First-principles data

We ran DFT-PBE on a neutral Co vacancy (site 1 of 2) in Co3NiSi8 (Pmmm) (24-atom cell) and found that its average displacement of first-nearest-neighbor atoms away from the defect site is -0.076 Å and its maximum host-atom displacement is 0.114 Å.
When the (0001) surface of C40 NbSi2 (P6222) (4.4 Å film) is calculated with DFT-r2SCAN (remark: doubtful: it includes the strain energy of another functional's geometry), the surface energy σ is 2.26 J/m².
When ordered Cd0.75Zn0.25Se(11-20) (P3m1, no. 156) (4.2 Å film) is calculated with HSE06@PBE, the computed band gap is 3.12 eV.
When MgWO4 (I4_1/amd, no. 141) is calculated with DFT-PBEsol, the volume per atom is 12.7 Å3/atom. Experiment gives MgWO4 (P2/c) a volume of 10.98 Å³/atom (diffraction).
When the (1 1 0) facet of stishovite (SiO2) (P4_2/mnm, no. 136) (6.0 Å film) is calculated with PBE+D3 (remark: doubtful: it includes the strain energy of another functional's geometry), the surface energy σ is 1.35 J/m². In experiments on SiO2 (phase not stated), the mean surface energy is 0.2577 J/m² (powder, filler surface in air, sum of dispersion and polar components, gravimetric wetting measurement).
When hexagonal WO3 (P6/mmm) is calculated with DFT-PBEsol, the a-axis lattice constant is 7.392 Å, the c-axis length is 3.801 Å, the volumetric mass density is 6.420 g/cm^3, the average distance from each atom to its closest neighbor is 1.902 Å and the minimum nearest-neighbour distance is 1.901 Å. Experiment gives it a = 7.298, c = 3.899 Å (diffraction). Experiment gives WO3 (monoclinic, P21/c) a density of 7.2 g/cm³.
We ran DFT-PBEsol on tetragonal NaNbO3 (P4/mbm, no. 127) and found that its a-axis lattice constant is 5.477 Å, its c-axis length is 3.953 Å, its volumetric mass density is 4.590 g/cm^3, its average distance from each atom to its closest neighbor is 2.082 Å and its Nb–neighbour distance averaged over the 6 closest atoms is 1.977 Å. Measurements on it find a = 5.564, c = 3.943 Å (phase II, tetragonal, 873 K). Measurements on NaNbO3 (orthorhombic, Pbcm) find a density of 4.55 g/cm³.
We ran DFT-r2SCAN on ferroelectric LiTaO3(11-20) (10.4 Å film) and found that its average distance from each atom to its closest neighbor is 1.889 Å, its z_max − z_min of the slab's atomic positions is 9.662 Å and its minimum nearest-neighbour distance is 1.782 Å.
When La2SSe2(11-20) (P-6m2, no. 187) (9.3 Å film) is calculated with DFT-PBE, the surface energy σ is 0.46 J/m².
We ran DFT (LDA) on a nanosheet of Zr2SnPtSe8 and found that its electron affinity (EA) is 5.33 eV.
We ran DFT-r2SCAN on neutral germanium on the silicon site (Ge_Si) (site 2 of 2) in ordered Ge0.25Si0.75O2 (Cmmm, no. 65) (24-atom cell) and found that its average displacement of first-nearest-neighbor atoms away from the defect site is 0.064 Å and its maximum host-atom displacement is 0.081 Å.
We ran PET-MAD-S 1.6 (machine-learned potential) on MgPb(1 0 0) (Pmma, no. 51) (13.3 Å film) (remark: doubtful) and found that its surface energy σ is 0.33 J/m².
When Mg2LiNi3In2 (P-4m2, no. 115) is calculated with DFT-PBEsol, the mean density of states in a window of roughly ±0.4 eV centred on EF is 0.499 states/eV per atom and the ΔH_mix relative to MgNi2In (Fm-3m) and MgLi2In (Fm-3m) is -7.026 meV atom⁻¹.
We ran DFT-PBE on a (001)-cut slab of CsCl (about 11 Å thick, with Ag for the outermost Cs) and found that its average distance from each atom to its closest neighbor is 2.913 Å, its vertical distance between the top and bottom atoms is 6.374 Å and its distance from a substituted site to the nearest host atom in the film is 2.639 Å.
When a nanosheet of SnPbO2 is calculated with DFT-HSE06, the computed band gap is 3.33 eV.
We ran DFT-r2SCAN on the (110) surface of chalcopyrite Ga2PAs (I-42d) (9.8 Å film) and found that its electron affinity (EA) is 4.26 eV.